First-principles data

[r²SCAN] alpha-PbO2-type SnO2, [100] axis strained uniaxially by -1.5%: V/N = 12 Å³ per atom; vs measured: unstrained SnO2 (P42/mnm): volume = 11.91 Å³/atom (diffraction)
[PBE] Cs1 Se6 W2 in Fd-3m: V/N = 32 Å³ per atom
[PBEsol] Ba1 Hf2 O5 in C2/m, [010] axis strained uniaxially by +2.25%: V/N = 15 Å³ per atom
[PET-OMAD-S (machine-learned potential)] Li2TaSbO6 in R3, -0.5% biaxial strain in the (0001) plane: V/N = 10 Å³ per atom
[PET-OMat-S (machine-learned potential)] ordered PbS0.5Se0.5 in R-3m: V/N = 29 Å³ per atom
[PBE+D3(BJ)] AlB3P4 in P-6m2: V/N = 18 Å³ per atom
[PET-MAD-S 1.6 (machine-learned potential)] HfFeGe in P-62m: V/N = 15 Å³ per atom
[PBEsol] Al1 As1 Cl1 Cu1 in R3m, (0001) biaxial strain, ε = -1.2%: V/N = 21 Å³ per atom
[PBE] Al4 Ga1 In2 P7 in Imm2: V/N = 22 Å³ per atom
[rigid-ion Morse (force field)] MgZnO2 in P3m1, +1.2% biaxial strain in the (0001) plane: V/N = 12 Å³ per atom
[PET-OMat-S (machine-learned potential)] Ga1 O3 Sc1 in R-3, [11-20] axis strained uniaxially by +0.75%: V/N = 11 Å³ per atom
[PBEsol] As1 Ca1 O6 V1 in Cm: V/N = 15 Å³ per atom
[PBEsol] Co1 Ge1 Ni1 Si1 in Pmc2_1: V/N = 12 Å³ per atom
[PET-OMAD-S (machine-learned potential)] Ag4 Ca1 Cd2 Sn1 in R-3m: V/N = 20 Å³ per atom
[PET-OMat-S (machine-learned potential)] ordered Hf0.25Zr0.75C in Pm-3m, (110) biaxial strain, ε = +2.4%: V/N = 13 Å³ per atom
[PBE] rutile NbO2: V/N = 12 Å³ per atom; vs measured: NbO2 (I41/a): volume = 11.72 Å³/atom (diffraction)